| Crystal | Symmetry | Functional | Result | experiment |
|---|---|---|---|---|
| hexagonal GaInO3 | P6_3/mmc, No. 194 | GGA-PBEsol | a-axis length 3.329 Å; unit-cell edge length c 12.06 Å; density 6.672 g/cm^3; mean NN distance 1.992 Å | a = 3.31, c = 12.039 Å (diffraction) |
| ScNi2Ge2 | I4/mmm, No. 139 | optB88-vdW | V/N 15.4 A^3/atom | - |